Relaxed structures from a DFT study of interstitial Pt in GeO2 (P3121)

They can include metastable forms and reference structures, such as a clean host or a free molecule. Learned potentials proposed many of the starting structures, and made any amorphous part.

A periodic cell (24 Ge, 48 O and 1 Pt atoms, charge +6), relaxed in DD-RSH-CAM with forces of up to 0.32 eV/Å left:
73
Lattice="-4.9875 -8.6387 0 -9.9751 0 0 0 0 -11.3487" pbc="T T T"
Ge -8.815 -6.344 -11.175
Ge -11.021 -2.082 -11.154
O -4.552 -4.134 -10.975
O -6.683 -0.588 -10.988
O -1.72 -0.553 -10.792
O -9.232 -4.838 -10.524
O -12.915 -7.476 -10.33
O -8.804 -7.548 -10.007
O -6.106 -2.569 -9.809
O -11.11 -3.025 -9.698
Ge -2.675 -0.085 -9.441
Ge -5.213 -4.122 -9.349
Ge -10.266 -4.413 -9.215
Ge -6.953 -1.016 -9.242
O -6.105 -5.547 -9.145
O -3.657 -1.362 -8.865
O -11.278 -5.737 -8.824
O -8.513 -1.543 -8.816
O -11.263 -8.525 -8.204
O -6.724 -8.086 -8.169
O -4.248 -3.833 -8.005
O -9.193 -4.041 -7.76
Ge -6.1 -6.573 -7.711
Ge -11.093 -6.922 -7.567
Ge -3.563 -2.337 -7.455
Ge -8.648 -2.358 -7.295
O -4.554 -6.865 -7.061
O -9.464 -6.77 -7.036
O -1.972 -2.637 -6.913
O -7.007 -2.507 -6.818
O -7.002 -5.648 -6.558
Ge -8.67 -5.373 -6.501
O -12.002 -6.543 -6.185
O -4.475 -1.686 -6.15
O -9.55 -1.599 -6.088
Ge -13.627 -6.453 -5.673
Ge -1.208 -1.878 -5.582
Ge -6.016 -1.964 -5.493
O -1.911 -0.353 -5.188
O -9.06 -4.467 -5.136
O -4.046 -4.902 -5.021
O -6.594 -0.503 -4.749
O -13.827 -7.506 -4.288
O -6.067 -3.086 -4.193
O -11.185 -2.921 -4.204
Ge -5.199 -4.487 -3.852
Ge -10.148 -4.221 -3.827
O -9.013 -7.569 -3.675
Ge -7.898 -0.145 -3.719
Ge -2.777 -0.147 -3.744
O -11.036 -5.674 -3.457
O -3.547 -1.636 -3.363
O -6.201 -5.735 -3.301
O -8.716 -1.375 -2.938
Ge -10.345 -7.053 -2.782
O -6.701 -8.398 -2.44
O -9.263 -4.016 -2.374
O -11.814 -8.022 -2.255
O -4.213 -4.03 -2.283
Ge -6.385 -6.799 -1.97
Ge -3.393 -2.413 -1.881
Ge -8.607 -2.594 -1.718
O -6.955 -2.927 -1.264
O -4.895 -6.641 -1.077
O -1.964 -2.85 -1.09
O -7.673 -6.161 -1.038
O -10.236 -6.959 -0.932
O -12.37 -5.608 -0.866
Ge -4.116 -5.151 -0.923
O -4.443 -1.595 -0.786
Pt -12.077 -7.333 -0.397
O -9.394 -1.966 -0.336
Ge -5.936 -2.105 -0.21

A periodic cell (24 Ge, 48 O and 1 Pt atoms, charge +6), relaxed in DD-RSH-CAM with forces of up to 0.19 eV/Å left:
73
Lattice="-4.9875 -8.6387 0 -9.9751 0 0 0 0 -11.3487" pbc="T T T"
Ge -8.835 -6.369 -11.208
Ge -11.024 -2.079 -11.154
O -4.57 -4.117 -10.941
O -6.709 -0.598 -10.894
O -1.711 -0.549 -10.779
O -9.241 -4.858 -10.542
O -13.029 -7.268 -10.313
O -8.812 -7.558 -10.018
O -6.105 -2.582 -9.753
O -11.113 -3.037 -9.71
Ge -2.683 -0.08 -9.439
Ge -5.213 -4.137 -9.298
Ge -10.258 -4.419 -9.232
O -6.081 -5.573 -9.119
Ge -6.945 -1.06 -9.141
O -3.657 -1.369 -8.866
O -11.283 -5.726 -8.823
O -8.544 -1.53 -8.809
O -11.289 -8.497 -8.175
O -6.743 -8.095 -8.149
O -4.204 -3.85 -7.994
O -9.186 -4.046 -7.779
Ge -6.092 -6.599 -7.681
Ge -11.095 -6.895 -7.553
Ge -3.531 -2.342 -7.457
Ge -8.672 -2.367 -7.296
O -4.552 -6.898 -7.027
O -9.457 -6.759 -7.045
O -1.938 -2.626 -6.916
O -6.995 -2.485 -6.904
O -6.991 -5.644 -6.549
Ge -8.66 -5.373 -6.503
O -11.994 -6.488 -6.176
O -4.46 -1.708 -6.159
O -9.536 -1.598 -6.074
Ge -13.617 -6.467 -5.648
Ge -1.195 -1.864 -5.572
Ge -6.019 -1.974 -5.541
O -9.058 -4.433 -5.163
O -1.928 -0.352 -5.193
O -4.054 -4.908 -5.018
O -6.606 -0.511 -4.85
O -13.791 -7.513 -4.269
O -6.099 -3.099 -4.24
O -11.173 -2.896 -4.188
Ge -5.227 -4.493 -3.878
Ge -10.13 -4.199 -3.836
Ge -2.799 -0.146 -3.752
O -8.983 -7.529 -3.702
Ge -7.811 -0.129 -3.706
O -11.014 -5.646 -3.464
O -3.578 -1.629 -3.352
O -6.218 -5.74 -3.309
O -8.643 -1.367 -2.937
Ge -10.312 -7.03 -2.801
O -6.721 -8.418 -2.44
O -11.711 -8.059 -2.362
O -9.229 -4.006 -2.39
O -4.245 -4.024 -2.275
Ge -6.413 -6.815 -1.987
Ge -3.415 -2.4 -1.868
Ge -8.592 -2.581 -1.722
O -6.958 -2.938 -1.206
O -4.92 -6.65 -1.089
O -2 -2.861 -1.063
O -10.183 -6.971 -0.976
O -7.627 -6.132 -1.002
O -12.441 -5.686 -0.992
Ge -4.234 -5.13 -0.908
O -4.463 -1.59 -0.76
Pt -12.03 -7.491 -0.407
O -9.408 -1.958 -0.354
Ge -5.941 -2.112 -0.157

A periodic cell (24 Ge, 48 O and 1 Pt atoms, charge +5, net moment 1 μB), relaxed in DD-RSH-CAM with forces of up to 0.18 eV/Å left:
73
Lattice="-4.9875 -8.6387 0 -9.9751 0 0 0 0 -11.3487" pbc="T T T"
Ge -6.136 -2.203 -11.311
Ge -8.723 -6.305 -11.219
Ge -1.189 -2.028 -11.25
O -6.766 -0.585 -10.865
O -9.322 -4.792 -10.751
O -4.343 -4.483 -10.811
O -1.835 -0.507 -10.805
O -12.821 -7.195 -10.222
O -8.797 -7.43 -9.953
O -11.289 -3.099 -9.919
O -6.271 -2.989 -9.811
Ge -10.223 -4.305 -9.35
Ge -2.756 -0.055 -9.417
Ge -5.26 -4.307 -9.305
Ge -7.444 -0.164 -9.257
O -6.177 -5.674 -8.87
O -3.776 -1.323 -8.882
O -11.112 -5.69 -8.837
O -8.667 -1.21 -8.807
O -6.735 -8.232 -8.103
O -11.432 -8.279 -8.031
O -4.2 -3.922 -8.039
O -9.217 -3.825 -8.048
Ge -6.093 -6.763 -7.52
Ge -11 -6.699 -7.459
Ge -3.599 -2.387 -7.547
Ge -8.612 -2.342 -7.455
O -1.962 -2.585 -7.07
O -4.464 -6.963 -7.012
O -6.996 -2.557 -6.931
O -9.424 -6.952 -6.83
O -11.949 -6.173 -6.145
O -6.899 -6.201 -6.069
O -4.433 -1.82 -6.148
O -9.489 -1.661 -6.144
Ge -1.158 -1.91 -5.733
Ge -13.569 -6.39 -5.647
Ge -8.532 -6.179 -5.628
Ge -6.037 -2.015 -5.615
O -1.887 -0.419 -5.201
O -9.022 -4.655 -5.085
O -4.144 -4.89 -4.992
O -6.567 -0.507 -4.957
O -13.675 -7.455 -4.281
O -11.207 -2.938 -4.337
O -6.141 -3.077 -4.242
O -8.852 -7.358 -4.02
Ge -10.154 -4.181 -3.867
Ge -5.304 -4.481 -3.838
Ge -2.741 -0.173 -3.776
Ge -7.719 -0.113 -3.771
O -10.984 -5.666 -3.489
O -6.333 -5.702 -3.25
O -3.802 -1.401 -3.229
O -8.649 -1.273 -2.987
Ge -10.195 -7.012 -2.857
O -11.534 -8.111 -2.477
O -6.814 -8.347 -2.408
O -9.301 -3.913 -2.411
O -4.298 -4.031 -2.252
Ge -6.309 -6.798 -1.921
Ge -8.667 -2.476 -1.752
Ge -3.634 -2.347 -1.822
O -4.679 -6.732 -1.319
O -7.065 -2.827 -1.232
O -2.099 -2.729 -1.228
O -9.866 -6.998 -1.121
O -12.259 -5.715 -1.094
Ge -4.047 -5.209 -0.923
O -7.244 -6.112 -0.677
O -4.624 -1.733 -0.589
Pt -11.95 -7.533 -0.535
O -9.55 -1.817 -0.442

A periodic cell (24 Ge, 48 O and 1 Pt atoms, charge +4, net moment 2 μB), relaxed in DD-RSH-CAM with forces of up to 0.13 eV/Å left:
73
Lattice="-4.9875 -8.6387 0 -9.9751 0 0 0 0 -11.3487" pbc="T T T"
Ge -8.74 -6.331 -11.284
Ge -6.052 -2.058 -11.265
Ge -11.085 -2.003 -11.258
O -9.354 -4.84 -10.766
O -4.432 -4.491 -10.821
O -1.756 -0.488 -10.792
O -6.533 -0.451 -10.647
O -13.195 -7.394 -10.268
O -8.789 -7.461 -10.016
O -11.232 -3.072 -9.925
O -6.283 -2.932 -9.82
Ge -10.249 -4.354 -9.367
Ge -2.736 -0.057 -9.442
Ge -5.313 -4.278 -9.324
Ge -7.588 -0.182 -9.223
O -3.738 -1.335 -8.905
O -11.194 -5.695 -8.842
O -6.27 -5.608 -8.849
O -8.68 -1.383 -8.837
O -6.754 -8.196 -8.116
O -4.222 -3.92 -8.071
O -11.674 -8.221 -7.95
O -9.255 -3.952 -8.03
Ge -3.608 -2.397 -7.562
Ge -6.147 -6.716 -7.524
Ge -8.62 -2.474 -7.457
Ge -11.104 -6.673 -7.436
O -4.511 -6.88 -7.03
O -1.994 -2.629 -7.036
O -7.012 -2.784 -6.948
O -9.521 -6.942 -6.817
O -4.491 -1.802 -6.208
O -9.504 -1.733 -6.184
O -6.967 -6.224 -6.066
O -12.004 -6.077 -6.121
Ge -6.094 -2.058 -5.686
Ge -1.161 -1.95 -5.715
Ge -13.627 -6.336 -5.643
Ge -8.597 -6.19 -5.616
O -6.838 -0.569 -5.292
O -1.893 -0.45 -5.215
O -9.029 -4.648 -5.066
O -4.185 -4.828 -4.991
O -13.727 -7.437 -4.322
O -11.183 -2.943 -4.298
O -6.098 -2.976 -4.205
O -8.865 -7.351 -4.035
Ge -7.729 -0.116 -3.908
Ge -5.278 -4.391 -3.783
Ge -10.104 -4.16 -3.797
Ge -2.735 -0.143 -3.789
O -10.963 -5.619 -3.433
O -6.35 -5.601 -3.257
O -3.752 -1.397 -3.216
O -8.68 -1.283 -3.122
Ge -10.291 -7.063 -2.884
O -11.448 -8.292 -2.789
O -6.776 -8.286 -2.458
O -9.207 -3.85 -2.375
O -4.233 -4.009 -2.212
Ge -6.282 -6.734 -1.963
Ge -8.596 -2.361 -1.79
Ge -3.576 -2.337 -1.803
O -4.661 -6.69 -1.383
O -2.014 -2.68 -1.247
O -6.979 -2.582 -1.237
O -9.936 -7.027 -1.135
Ge -3.941 -5.242 -0.883
O -12.196 -5.656 -0.838
O -7.266 -6.099 -0.727
O -9.479 -1.748 -0.453
O -4.497 -1.709 -0.52
Pt -11.728 -7.286 -0.109

A periodic cell (24 Ge, 48 O and 1 Pt atoms, charge +3, net moment 1 μB), relaxed in DD-RSH-CAM with forces of up to 0.30 eV/Å left:
73
Lattice="-4.9875 -8.6387 0 -9.9751 0 0 0 0 -11.3487" pbc="T T T"
Ge -1.248 -2.032 -11.263
O -6.908 -0.631 -10.813
O -4.107 -4.867 -10.71
O -9.108 -4.832 -10.74
O -1.591 -0.504 -10.588
Ge -8.628 -0.684 -10.371
O -13.754 -7.605 -10.275
O -8.789 -7.481 -10.111
O -11.222 -3.26 -10.087
O -6.142 -3.126 -10.055
Pt -11.386 -7.452 -10.001
Ge -10.129 -4.411 -9.435
Ge -5.174 -4.395 -9.411
Ge -2.743 -0.015 -9.366
O -9.04 -1.462 -8.958
O -3.711 -1.355 -8.956
O -11.061 -5.833 -8.922
O -6.215 -5.657 -8.924
O -11.343 -8.202 -8.238
O -4.233 -3.902 -8.079
O -6.869 -8.107 -8.006
O -9.319 -3.951 -8.015
Ge -3.665 -2.37 -7.552
Ge -6.171 -6.624 -7.49
Ge -8.724 -2.408 -7.519
Ge -11.009 -6.783 -7.31
O -7.081 -2.53 -7.096
O -4.543 -6.859 -7.009
O -2.052 -2.556 -7.013
O -9.396 -6.773 -6.835
O -4.582 -1.704 -6.271
O -12.025 -6.043 -6.185
O -9.555 -1.73 -6.198
O -6.958 -5.893 -6.148
Ge -3.689 -6.225 -5.664
Ge -6.192 -1.929 -5.742
Ge -1.206 -1.907 -5.668
Ge -8.531 -6.108 -5.505
O -6.821 -0.408 -5.234
O -1.789 -0.373 -5.176
O -4.236 -4.698 -5.119
O -9.207 -4.631 -4.953
O -6.26 -2.95 -4.357
O -13.717 -7.286 -4.313
O -11.28 -2.93 -4.281
O -8.655 -7.206 -4.194
Ge -12.689 -8.562 -3.843
Ge -7.69 -8.565 -3.8
Ge -5.238 -4.218 -3.814
Ge -10.277 -4.178 -3.693
O -6.276 -5.473 -3.25
O -3.723 -1.196 -3.268
O -11.267 -5.45 -3.081
O -8.717 -1.133 -3.135
O -11.615 -8.168 -2.546
O -6.675 -8.164 -2.464
O -4.288 -3.769 -2.431
O -9.402 -3.69 -2.269
Ge -10.994 -6.697 -1.961
Ge -6.113 -6.623 -2.004
Ge -3.603 -2.275 -1.965
Ge -8.564 -2.276 -1.906
O -4.451 -6.809 -1.547
O -9.41 -6.859 -1.362
O -1.988 -2.482 -1.364
O -7.011 -2.603 -1.311
O -4.455 -1.662 -0.57
O -6.874 -6.126 -0.527
O -11.912 -6.43 -0.424
O -9.444 -1.608 -0.35
Ge -3.693 -6.307 -0.132
Ge -8.49 -6.304 -0.02
Ge -6.002 -2.084 -0.029

A periodic cell (24 Ge, 48 O and 1 Pt atoms, charge +2), relaxed in DD-RSH-CAM with forces of up to 0.14 eV/Å left:
73
Lattice="-4.9875 -8.6387 0 -9.9751 0 0 0 0 -11.3487" pbc="T T T"
Ge -8.686 -6.231 -11.333
O -4.351 -4.77 -10.92
O -9.259 -4.699 -10.818
O -1.994 -0.494 -10.783
O -6.737 -0.368 -10.813
O -13.74 -7.296 -9.997
O -11.244 -2.939 -9.977
O -6.191 -2.92 -9.976
O -8.775 -7.255 -9.933
Ge -5.238 -4.269 -9.552
Ge -12.694 -8.548 -9.474
Ge -10.196 -4.197 -9.478
Ge -7.744 -8.506 -9.406
O -6.217 -5.486 -8.866
O -11.245 -5.437 -8.926
O -8.657 -1.205 -8.884
O -3.843 -0.946 -8.437
O -4.102 -3.853 -8.299
O -6.642 -8.086 -8.162
O -11.678 -8.047 -8.157
O -9.205 -3.804 -8.127
Ge -6.012 -6.6 -7.586
Ge -11.162 -6.509 -7.627
Ge -3.508 -2.477 -7.56
Ge -8.551 -2.314 -7.59
O -9.437 -6.684 -7.095
O -6.932 -2.587 -7.054
O -4.41 -6.834 -7.044
O -1.908 -2.576 -7.033
Pt -9.233 -8.621 -6.617
O -11.918 -6.014 -6.181
O -6.895 -6.027 -6.201
O -9.399 -1.763 -6.193
O -4.45 -1.919 -6.14
Ge -8.496 -6.126 -5.675
Ge -13.538 -6.286 -5.647
Ge -6.175 -2.093 -5.608
Ge -10.999 -2.001 -5.65
O -4.213 -4.796 -5.107
O -6.687 -0.554 -5.075
O -1.655 -0.516 -5.072
O -9.09 -4.749 -4.938
O -8.833 -7.656 -4.797
O -13.647 -7.398 -4.356
O -11.203 -3.115 -4.369
O -6.261 -3.168 -4.312
Ge -5.208 -4.405 -3.757
Ge -7.707 -0.053 -3.762
Ge -2.757 -0.097 -3.829
Ge -10.224 -4.332 -3.683
O -11.177 -5.681 -3.259
O -6.252 -5.667 -3.261
O -3.788 -1.349 -3.303
O -8.751 -1.306 -3.239
O -6.986 -8.108 -2.451
O -11.729 -8.23 -2.421
O -4.277 -3.902 -2.415
O -9.335 -3.832 -2.316
Ge -11.166 -6.707 -1.871
Ge -6.221 -6.68 -1.874
Ge -3.699 -2.372 -1.901
Ge -8.705 -2.308 -1.838
O -2.079 -2.548 -1.369
O -4.62 -6.98 -1.347
O -9.558 -6.885 -1.307
O -7.1 -2.546 -1.298
O -12.091 -6.052 -0.589
O -4.568 -1.718 -0.577
O -7.067 -6.054 -0.519
O -9.607 -1.626 -0.538
Ge -3.72 -6.294 -0.049
Ge -6.178 -1.892 -0.015
Ge -1.233 -1.923 -0.013

A periodic cell (24 Ge, 48 O and 1 Pt atoms, charge +1, net moment 1 μB), relaxed in DD-RSH-CAM with forces of up to 0.10 eV/Å left:
73
Lattice="-4.9875 -8.6387 0 -9.9751 0 0 0 0 -11.3487" pbc="T T T"
Ge -8.647 -6.307 -11.317
Ge -6.107 -1.932 -11.329
O -4.27 -4.777 -10.892
O -9.247 -4.781 -10.813
O -6.702 -0.427 -10.764
O -1.795 -0.4 -10.824
O -11.217 -2.949 -10.05
O -8.771 -7.367 -9.958
O -13.69 -7.313 -10.013
O -6.159 -3.001 -9.981
Ge -12.677 -8.571 -9.452
Ge -7.724 -8.632 -9.455
Ge -5.207 -4.347 -9.525
Ge -10.22 -4.231 -9.519
O -6.214 -5.604 -8.949
O -11.3 -5.435 -8.944
O -3.697 -1.311 -8.859
O -8.677 -1.198 -8.863
O -4.163 -3.98 -8.194
O -9.261 -3.807 -8.16
O -6.759 -8.155 -8.111
O -11.701 -8.017 -8.134
Ge -6.116 -6.652 -7.597
Ge -11.217 -6.461 -7.596
Ge -3.56 -2.506 -7.616
Ge -8.648 -2.323 -7.575
O -4.528 -6.911 -7.012
O -9.556 -6.598 -6.989
O -7.052 -2.656 -7.027
O -1.991 -2.631 -6.979
Pt -9.461 -8.608 -6.618
O -6.981 -5.961 -6.269
O -12.058 -5.953 -6.207
O -4.565 -1.975 -6.249
O -9.504 -1.735 -6.206
Ge -3.676 -6.29 -5.656
Ge -8.545 -6.084 -5.62
Ge -6.221 -2.128 -5.64
Ge -11.103 -1.961 -5.641
O -4.314 -4.81 -5.093
O -6.736 -0.578 -5.116
O -1.754 -0.448 -5.13
O -9.141 -4.617 -5.019
O -8.682 -7.304 -4.399
O -13.666 -7.394 -4.35
O -6.294 -3.138 -4.28
O -11.225 -3.013 -4.292
Ge -7.709 -8.607 -3.788
Ge -7.692 -0.033 -3.783
Ge -5.235 -4.365 -3.716
Ge -10.206 -4.256 -3.703
O -11.151 -5.608 -3.254
O -3.765 -1.233 -3.28
O -6.246 -5.629 -3.167
O -8.706 -1.287 -3.216
O -11.674 -8.19 -2.481
O -6.765 -8.196 -2.423
O -4.233 -3.825 -2.44
O -9.281 -3.816 -2.333
Ge -11.091 -6.683 -1.911
Ge -3.65 -2.296 -1.923
Ge -6.15 -6.709 -1.831
Ge -8.622 -2.313 -1.84
O -4.523 -6.937 -1.353
O -2.03 -2.497 -1.396
O -9.493 -6.912 -1.336
O -7.018 -2.554 -1.296
O -11.995 -6.072 -0.584
O -4.515 -1.695 -0.566
O -7.021 -6.115 -0.477
O -9.51 -1.651 -0.527
Ge -13.603 -6.287 -0.041
Ge -1.161 -1.885 -0.05

A periodic cell (24 Ge, 48 O and 1 Pt atoms), relaxed in DD-RSH-CAM with forces of up to 0.22 eV/Å left:
73
Lattice="-4.9875 -8.6387 0 -9.9751 0 0 0 0 -11.3487" pbc="T T T"
Ge -11.093 -1.975 -11.323
O -4.269 -4.76 -10.92
O -9.211 -4.839 -10.76
O -6.752 -0.462 -10.783
O -1.654 -0.435 -10.797
O -13.727 -7.332 -10.068
O -8.75 -7.462 -10.048
O -11.185 -3.063 -9.997
O -6.167 -3.026 -10.006
Ge -12.743 -8.607 -9.48
Ge -5.184 -4.348 -9.53
Ge -2.714 -0.066 -9.502
Ge -10.136 -4.287 -9.426
O -3.566 -1.498 -9.074
O -6.196 -5.623 -8.985
O -8.741 -1.224 -8.867
O -11.155 -5.518 -8.807
O -4.087 -4.025 -8.248
O -6.851 -8.159 -8.107
O -11.804 -8.076 -8.143
O -9.123 -3.821 -8.123
Ge -3.47 -2.531 -7.681
Ge -6.182 -6.655 -7.616
Ge -11.253 -6.602 -7.502
Ge -8.565 -2.304 -7.534
O -1.861 -2.615 -7.091
O -4.622 -6.934 -6.972
O -6.949 -2.492 -7.019
O -9.666 -6.924 -6.79
Pt -4.445 -0.29 -6.459
O -7.113 -5.942 -6.357
O -12.144 -6.016 -6.173
O -4.347 -2.255 -6.191
O -9.466 -1.75 -6.179
Ge -11.088 -1.95 -5.687
Ge -6.105 -1.764 -5.686
Ge -3.78 -6.274 -5.623
Ge -8.612 -6.156 -5.592
O -4.393 -4.759 -5.151
O -1.703 -0.423 -5.151
O -9.283 -4.668 -5.126
O -7.103 -0.438 -5.138
O -11.251 -2.989 -4.322
O -6.202 -2.835 -4.312
O -13.856 -7.27 -4.231
O -8.536 -7.145 -4.201
Ge -7.642 -8.567 -3.799
Ge -10.245 -4.251 -3.754
Ge -5.265 -4.17 -3.796
Ge -12.873 -8.583 -3.717
O -11.2 -5.575 -3.242
O -6.272 -5.427 -3.184
O -3.681 -1.165 -3.219
O -8.866 -1.196 -3.084
O -11.775 -8.142 -2.462
O -6.635 -8.125 -2.484
O -4.203 -3.761 -2.504
O -9.247 -3.831 -2.425
Ge -11.117 -6.661 -1.911
Ge -6.121 -6.59 -1.925
Ge -3.613 -2.273 -1.906
Ge -8.623 -2.345 -1.84
O -9.512 -6.904 -1.363
O -4.502 -6.838 -1.418
O -6.998 -2.566 -1.342
O -2.017 -2.533 -1.327
O -11.976 -6.051 -0.552
O -4.524 -1.676 -0.575
O -7.02 -6.097 -0.54
O -9.456 -1.819 -0.437
Ge -3.627 -6.266 -0.064
Ge -8.629 -6.337 -0.002
Ge -6.114 -1.95 0.001

A periodic cell (24 Ge, 48 O and 1 Pt atoms, charge +4), relaxed in DD-RSH-CAM with forces of up to 0.25 eV/Å left:
73
Lattice="-4.9875 -8.6387 0 -9.9751 0 0 0 0 -11.3487" pbc="T T T"
Ge -6.049 -2.222 -11.272
Ge -11.119 -2.003 -11.265
Ge -8.769 -6.301 -11.198
O -4.477 -4.502 -10.907
O -6.59 -0.606 -10.814
O -1.789 -0.483 -10.8
O -9.347 -4.795 -10.708
O -12.911 -7.33 -10.413
O -8.814 -7.464 -9.971
O -11.287 -3.047 -9.915
O -6.261 -3.012 -9.778
Ge -7.503 -0.106 -9.356
Ge -2.758 -0.082 -9.433
Ge -5.251 -4.354 -9.349
Ge -10.258 -4.276 -9.324
O -6.186 -5.703 -8.875
O -3.771 -1.359 -8.915
O -8.656 -1.229 -8.872
O -11.164 -5.625 -8.784
O -6.787 -8.242 -8.088
O -4.195 -3.959 -8.072
O -11.564 -8.24 -8.041
O -9.234 -3.797 -8.033
Ge -3.634 -2.413 -7.565
Ge -6.127 -6.774 -7.52
Ge -11.085 -6.691 -7.456
Ge -8.622 -2.295 -7.486
O -4.514 -6.984 -6.978
O -2.008 -2.602 -7.046
O -7.046 -2.556 -6.871
O -9.502 -6.937 -6.815
O -4.479 -1.8 -6.192
O -9.538 -1.581 -6.212
O -12.006 -6.168 -6.121
O -6.951 -6.199 -6.091
Ge -1.185 -1.87 -5.751
Ge -8.579 -6.145 -5.652
Ge -13.624 -6.381 -5.625
Ge -6.062 -1.986 -5.591
O -1.939 -0.398 -5.206
O -9.005 -4.607 -5.098
O -4.196 -4.87 -5.005
O -6.598 -0.47 -4.937
O -13.718 -7.44 -4.253
O -11.167 -2.878 -4.338
O -6.099 -3.013 -4.192
O -8.894 -7.344 -4.011
Ge -10.117 -4.12 -3.862
Ge -5.277 -4.431 -3.779
Ge -2.772 -0.156 -3.762
Ge -7.747 -0.082 -3.738
O -10.968 -5.601 -3.55
O -6.368 -5.636 -3.27
O -3.791 -1.421 -3.225
O -8.635 -1.289 -2.982
Ge -10.249 -6.951 -2.872
O -11.562 -8.065 -2.457
O -6.832 -8.29 -2.428
O -9.254 -3.894 -2.406
O -4.232 -4.052 -2.254
Ge -6.331 -6.734 -1.942
Ge -3.585 -2.396 -1.831
Ge -8.603 -2.47 -1.722
O -4.731 -6.732 -1.347
O -2.001 -2.652 -1.292
O -6.993 -2.798 -1.22
O -9.961 -7.01 -1.101
O -12.197 -5.692 -1.039
Ge -3.875 -5.321 -0.915
O -7.373 -6.078 -0.764
O -4.524 -1.786 -0.557
Pt -11.823 -7.503 -0.488
O -9.482 -1.829 -0.404

A periodic cell (24 Ge and 48 O atoms), relaxed in HSE06 with forces of up to 0.29 eV/Å left:
72
Lattice="-4.9875 -8.6387 0 -9.9751 0 0 0 0 -11.3487" pbc="T T T"
Ge -8.635 -6.259 -11.345
O -1.774 -0.402 -10.853
O -9.241 -4.715 -10.833
O -4.261 -4.713 -10.845
O -6.746 -0.405 -10.843
O -13.724 -7.3 -9.989
O -8.74 -7.31 -9.961
O -11.246 -2.987 -9.972
O -6.268 -3.002 -9.964
Ge -12.711 -8.61 -9.47
Ge -7.732 -8.633 -9.464
Ge -10.22 -4.289 -9.456
Ge -5.242 -4.31 -9.461
O -6.251 -5.631 -8.955
O -11.233 -5.597 -8.932
O -8.75 -1.266 -8.938
O -3.767 -1.298 -8.946
O -11.708 -8.206 -8.104
O -6.73 -8.232 -8.097
O -9.22 -3.872 -8.093
O -4.253 -3.902 -8.088
Ge -11.1 -6.672 -7.568
Ge -6.118 -6.692 -7.579
Ge -3.624 -2.366 -7.577
Ge -8.607 -2.334 -7.569
O -4.477 -6.922 -7.063
O -1.981 -2.607 -7.066
O -9.466 -6.912 -7.036
O -6.971 -2.575 -7.046
O -11.964 -6.034 -6.2
O -6.97 -6.043 -6.205
O -9.473 -1.692 -6.201
O -4.468 -1.72 -6.197
Ge -8.605 -6.265 -5.668
Ge -3.628 -6.278 -5.685
Ge -6.106 -1.944 -5.672
Ge -1.138 -1.949 -5.69
O -4.234 -4.74 -5.159
O -1.776 -0.419 -5.173
O -9.196 -4.716 -5.149
O -6.708 -0.405 -5.139
O -13.754 -7.358 -4.327
O -8.745 -7.33 -4.296
O -11.24 -3.019 -4.322
O -6.25 -3.021 -4.311
Ge -10.218 -4.319 -3.794
Ge -5.233 -4.33 -3.792
Ge -7.731 -0.003 -3.785
Ge -2.75 -0.012 -3.786
O -11.223 -5.646 -3.303
O -6.254 -5.643 -3.294
O -8.741 -1.323 -3.279
O -3.768 -1.319 -3.269
O -11.76 -8.216 -2.398
O -6.741 -8.238 -2.418
O -9.262 -3.901 -2.397
O -4.255 -3.917 -2.411
Ge -11.126 -6.678 -1.904
Ge -6.14 -6.69 -1.906
Ge -8.624 -2.368 -1.89
Ge -3.64 -2.379 -1.891
O -4.516 -6.922 -1.371
O -6.99 -2.615 -1.362
O -2.001 -2.612 -1.37
O -9.504 -6.939 -1.343
O -11.992 -5.986 -0.562
O -7.009 -6.003 -0.566
O -9.483 -1.7 -0.53
O -4.497 -1.717 -0.528
Ge -3.646 -6.245 -0.025
Ge -6.133 -1.949 0.001
Ge -1.146 -1.941 -0.011

A periodic cell (24 Ge and 48 O atoms), relaxed in DD-RSH-CAM with forces of up to 0.16 eV/Å left:
72
Lattice="-4.9875 -8.6387 0 -9.9751 0 0 0 0 -11.3487" pbc="T T T"
Ge -8.624 -6.266 -11.336
Ge -3.633 -6.259 -11.344
Ge -6.133 -1.957 -11.337
Ge -1.147 -1.948 -11.345
O -9.213 -4.755 -10.786
O -4.261 -4.76 -10.804
O -6.747 -0.45 -10.807
O -1.757 -0.442 -10.799
O -13.66 -7.313 -9.989
O -8.7 -7.331 -9.989
O -11.192 -3.015 -9.999
O -6.196 -3.007 -9.98
Ge -12.674 -8.605 -9.451
Ge -7.7 -8.614 -9.449
Ge -10.182 -4.285 -9.446
Ge -5.205 -4.299 -9.445
O -11.173 -5.565 -8.889
O -6.205 -5.571 -8.886
O -3.71 -1.253 -8.893
O -8.697 -1.228 -8.88
O -11.677 -8.15 -8.129
O -6.714 -8.158 -8.119
O -9.205 -3.816 -8.115
O -4.208 -3.843 -8.122
Ge -6.109 -6.657 -7.558
Ge -11.084 -6.648 -7.559
Ge -8.604 -2.314 -7.554
Ge -3.612 -2.337 -7.563
O -9.481 -6.876 -7
O -4.499 -6.885 -7.018
O -6.999 -2.554 -7.006
O -2.002 -2.56 -7.02
O -11.983 -6.059 -6.217
O -6.985 -6.062 -6.206
O -9.491 -1.719 -6.208
O -4.497 -1.746 -6.213
Ge -13.59 -6.29 -5.67
Ge -8.593 -6.279 -5.656
Ge -11.1 -1.957 -5.67
Ge -6.103 -1.969 -5.661
O -9.189 -4.769 -5.103
O -4.214 -4.788 -5.107
O -6.695 -0.463 -5.098
O -1.743 -0.458 -5.117
O -13.684 -7.378 -4.344
O -8.691 -7.351 -4.322
O -6.198 -3.053 -4.334
O -11.19 -3.042 -4.341
Ge -7.699 -8.636 -3.773
Ge -10.187 -4.312 -3.781
Ge -5.199 -4.327 -3.778
Ge -7.688 -0.003 -3.773
O -11.18 -5.604 -3.247
O -6.198 -5.606 -3.229
O -8.68 -1.29 -3.229
O -3.713 -1.278 -3.232
O -11.727 -8.161 -2.424
O -6.727 -8.178 -2.432
O -4.237 -3.852 -2.435
O -9.249 -3.849 -2.418
Ge -11.115 -6.653 -1.889
Ge -6.127 -6.67 -1.88
Ge -8.626 -2.348 -1.877
Ge -3.638 -2.344 -1.886
O -9.52 -6.887 -1.313
O -4.526 -6.902 -1.315
O -7.029 -2.596 -1.308
O -2.036 -2.572 -1.325
O -12.016 -6.008 -0.576
O -9.519 -1.714 -0.553
O -4.533 -1.724 -0.557
O -7.018 -6.049 -0.55
